Benchmark for tetragonal LiErO2

Lattice constant c. In the lab it is 10.2 Å (tetragonal, α-LiFeO2 type, X-ray diffraction) and 10.221 Å (diffraction). Calculations give 10.57 Å with DFT-PBE.

Lattice constant a. Measurements give 4.42 Å (tetragonal, α-LiFeO2 type, X-ray diffraction) and 4.429 Å (diffraction). Calculations give 4.408 Å with DFT-PBE.

Volume. In the lab it is 12.53 Å³/atom (diffraction). Calculations give 12.2 Å³/atom with SevenNet-l3i5+D3(BJ) (machine-learned potential), 12.61 Å³/atom with DFT-PBE, 12.25 Å³/atom with DFT (r2SCAN) and 12.32 Å³/atom with hybrid DFT (HSE06).